Simulation summary

We ran r²SCAN on rutile chromium dioxide and found that its T_Curie is 743 K, its magnetic transition temperature (MFA) is 995 K, its Θ_CW is 995 K, its magnon bandwidth is 402 meV, its spin stiffness D is 378 meV Å² and its magnetic exchange stiffness (A_ex) is 11 pJ/m. In experiments on it, the Curie temperature is 386 K (rutile) and the spin stiffness is 112.3 meV Å² (assuming an isotropic stiffness, from the magnetisation by Bloch's law).

When hexagonal Sc6RhSn2 [P-62m] is calculated with r²SCAN, the T_Curie is 246 K.

We ran r²SCAN on cubic CuCr4VSe8 [F-43m] and found that its T_Curie is 361 K, its magnetic transition temperature (MFA) is 481 K, its Θ_CW is 440 K, its spin stiffness D is 234 meV Å² and its magnetic exchange stiffness (A_ex) is 4.5 pJ/m.

We ran r²SCAN on TlCr2V3S8 [Cm] and found that its T_Curie is 148 K, its magnetic transition temperature (MFA) is 365 K, its Θ_CW is 142 K and its magnon bandwidth is 224 meV.

When Ag2NiF6 [P42/mnm] is calculated with r²SCAN, the T_Curie is 110 K, the magnetic transition temperature (MFA) is 209 K and the magnon bandwidth is 120 meV.

We ran r²SCAN on Zr3Mn2Au [P4/mmm] and found that its T_Curie is 990 K, its magnetic transition temperature (MFA) is 1290 K, its Θ_CW is 1290 K, its magnon bandwidth is 394 meV, its spin stiffness D is 759 meV Å² and its magnetic exchange stiffness (A_ex) is 12 pJ/m.

When Ti6RhZn [Pm-3] is calculated with r²SCAN, the T_Curie is 58 K.

When tetragonal Ti5NbBi2 [P-4m2] is calculated with r²SCAN, the T_Curie is 243 K, the magnetic transition temperature (MFA) is 311 K, the Θ_CW is 308 K, the spin stiffness D is 381 meV Å² and the magnetic exchange stiffness (A_ex) is 4.6 pJ/m.

We ran r²SCAN on Sc5CoRu4 [P4/mmm] and found that its T_Curie is 464 K and its magnon bandwidth is 499 meV.

We ran r²SCAN+U on monoclinic Eu(OH)I [C2/m] and found that its T_Curie is 2.7 K, its magnetic transition temperature (MFA) is 3.9 K, its Θ_CW is 3.9 K, its magnon bandwidth is 0.52 meV, its spin stiffness D is 0.99 meV Å² and its magnetic exchange stiffness (A_ex) is 0.03 pJ/m.

When monoclinic Sc4RhSb [P21/m] is calculated with r²SCAN, the T_Curie is 157 K and the magnon bandwidth is 478 meV.

When tetragonal Sc4CSb2 [I4/mmm] is calculated with r²SCAN, the T_Curie is 127 K.

We ran r²SCAN on tetragonal ZrTi4Mn5 [P4/mmm] and found that its T_Curie is 930 K, its magnetic transition temperature (MFA) is 1130 K, its Θ_CW is 1120 K, its magnon bandwidth is 556 meV, its spin stiffness D is 1100 meV Å² and its magnetic exchange stiffness (A_ex) is 21 pJ/m.

We ran r²SCAN on NiIr4 [R-3m] and found that its T_Curie is 180 K.

When tetragonal Ti2CrGe2 [P4/mbm] is calculated with r²SCAN, the T_Curie is 512 K, the magnetic transition temperature (MFA) is 680 K, the Θ_CW is 680 K and the magnon bandwidth is 239 meV.

We ran r²SCAN on hexagonal Sc2PdAl3 [P63/mmc] and found that its T_Curie is 143 K.

When triclinic MnZrV2O6 [P1] is calculated with r²SCAN, the T_Curie is 163 K, the magnetic transition temperature (MFA) is 231 K, the Θ_CW is -130 K, the magnon bandwidth is 103 meV, the spin stiffness D is 616 meV Å² and the magnetic exchange stiffness (A_ex) is 2.2 pJ/m.

We ran r²SCAN on cubic MgFe4P12 [Im-3] and found that its T_Curie is 87 K, its magnetic transition temperature (MFA) is 96 K, its Θ_CW is 96 K, its spin stiffness D is 1010 meV Å² and its magnetic exchange stiffness (A_ex) is 2.8 pJ/m.

We ran r²SCAN on hexagonal Zr5MnAs3 [P63/mcm] and found that its T_Curie is 152 K, its magnetic transition temperature (MFA) is 193 K, its Θ_CW is 193 K, its magnon bandwidth is 94 meV, its spin stiffness D is 762 meV Å² and its magnetic exchange stiffness (A_ex) is 3.5 pJ/m.

We ran r²SCAN on cubic Sr2MgFeO6 [Fm-3m] and found that its T_Curie is 166 K, its spin stiffness D is 205 meV Å² and its magnetic exchange stiffness (A_ex) is 2.8 pJ/m.

We ran r²SCAN on tetragonal Na2CaGdF8 [I-4m2] and found that its T_Curie is 92 K, its spin stiffness D is 82 meV Å² and its magnetic exchange stiffness (A_ex) is 1.2 pJ/m.

When tetragonal NiIr3 [P4/mmm] is calculated with r²SCAN, the T_Curie is 62 K, the magnetic transition temperature (MFA) is 69 K, the Θ_CW is 69 K, the magnon bandwidth is 156 meV, the spin stiffness D is 745 meV Å² and the magnetic exchange stiffness (A_ex) is 2.4 pJ/m.

We ran r²SCAN on orthorhombic Sc6MnZn5 [Immm] and found that its T_Curie is 224 K, its magnetic transition temperature (MFA) is 284 K, its Θ_CW is 284 K and its magnon bandwidth is 77 meV.

When hexagonal MgZrCu [P-62m] is calculated with r²SCAN, the T_Curie is 73 K, the magnetic transition temperature (MFA) is 89 K and the Θ_CW is 89 K.

We ran r²SCAN on orthorhombic Ba2Cu2O5 [Pbam] and found that its T_Curie is 16 K, its spin stiffness D is 139 meV Å² and its magnetic exchange stiffness (A_ex) is 0.14 pJ/m.

When tetragonal VCo6Si [P4/mmm] is calculated with r²SCAN, the T_Curie is 768 K, the magnetic transition temperature (MFA) is 1130 K, the Θ_CW is -168 K, the magnon bandwidth is 775 meV, the spin stiffness D is 501 meV Å² and the magnetic exchange stiffness (A_ex) is 16 pJ/m.

When hexagonal Zr2TiAl3 [P63/mmc] is calculated with r²SCAN, the T_Curie is 92 K, the magnetic transition temperature (MFA) is 103 K, the Θ_CW is 103 K, the magnon bandwidth is 102 meV, the spin stiffness D is 600 meV Å² and the magnetic exchange stiffness (A_ex) is 1.8 pJ/m.

When hexagonal Hf6FeGe2 [P-62m] is calculated with r²SCAN, the T_Curie is 193 K, the spin stiffness D is 239 meV Å² and the magnetic exchange stiffness (A_ex) is 1.5 pJ/m.

We ran r²SCAN+U on rhombohedral Eu2Re6S11 [R-3c] and found that its T_Curie is 0.39 K, its magnetic transition temperature (MFA) is 4.5 K, its Θ_CW is 4.5 K and its magnon bandwidth is 0.66 meV.

We ran r²SCAN on tetragonal Zr6CoNi [I4/mmm] and found that its T_Curie is 232 K, its magnetic transition temperature (MFA) is 278 K, its Θ_CW is 278 K and its magnon bandwidth is 158 meV.

We ran r²SCAN on monoclinic Ti4Pt2Zn5 [P2/m] and found that its T_Curie is 142 K.

When monoclinic Na2Tl3RuO6 [C2/m] is calculated with r²SCAN, the T_Curie is 296 K, the magnetic transition temperature (MFA) is 381 K, the Θ_CW is 381 K, the spin stiffness D is 1190 meV Å² and the magnetic exchange stiffness (A_ex) is 3.6 pJ/m.